compound & space group & theory & computed E_gap [eV] & measured \\
\hline
FeGa₃O₆ & R3m & HSE06 & 3.0 & Ga1.5Fe0.5O3 (alloy, C2/m): band gap = 2.78 eV (film, doped, optical transmission) \\